First-principles data

Experiment gives BN (hexagonal (layered), P63/mmc) a smallest direct gap of 6.42 eV (film, 300 K, photocurrent excitation spectroscopy). With HSE06@PBE, we obtain for BN (F-43m) (at 5 GPa) a computed direct band gap of 10.68 eV. With GGA-PBE, we obtain for antifluorite Na2Se a computed direct band gap of 2.024 eV. When unstrained Cu2O (Pn-3m) is measured, the band gap is 2.1 eV (298 K). Calculations on cuprite (Cu2O) (ε_[001] = +1%, uniaxial) with HSE03 yield a computed direct band gap of 1.811 eV. When unstrained CdS (F-43m) is measured, the band gap is 2.5 eV. Calculations on zinc-blende CdS (F-43m) (+1.2% biaxial strain in the (001) plane) with GGA-PBEsol yield a computed direct band gap of 0.938 eV. Experiment gives unstrained GaAs (sphalerite, F-43m) a band gap of 1.43 eV (at Γ). With GW (G0W0 from PBE), we obtain for zinc-blende GaAs (F-43m) (-2% biaxial strain in the (001) plane) a computed direct band gap of 1.448 eV. In the lab, unstrained GeO2 (rutile, P42/mnm) shows a band gap of 4.68 eV. Calculations on rutile GeO2 (+1% biaxial (001) strain at constant perpendicular cell length) with GGA-PBE yield a computed direct band gap of 1.436 eV. Measurements on In0.5Ga0.5P (alloy, F-43m) find a band gap of 1.9 eV (295 K). Calculations on ordered In0.5Ga0.5P (P3m1, #156) with HSE06@PBE yield a computed direct band gap of 1.393 eV. In the lab, ZnSe (F-43m) shows a band gap of 2.82 eV. With HSE, we obtain for zinc-blende ZnSe (F-43m) a computed direct band gap of 2.523 eV. Calculations on T2-MgAl2C2 (P-3m1, #164) (ε = -3% along [11-20], all other strain components zero) with HSE06@PBE yield a computed direct band gap of 3.834 eV. As measured, NaI (Fm-3m) has a band gap of 5.9 eV (rock salt, mostly low-temperature values). With HSE, we obtain for NaI (Fm-3m) a computed direct band gap of 4.894 eV. Experimentally, MgCl2 (R-3m) has a band gap of 9.2 eV. With revPBE, we obtain for MgCl2 (P42/mnm) a computed direct band gap of 4.916 eV. Calculations on rock-salt LaP (ε_[001] = -0.75%, uniaxial) with SCAN (remark: doubtful: the gap is so narrow that the bands may be crossed or inverted) yield a computed direct band gap of 0.314 eV.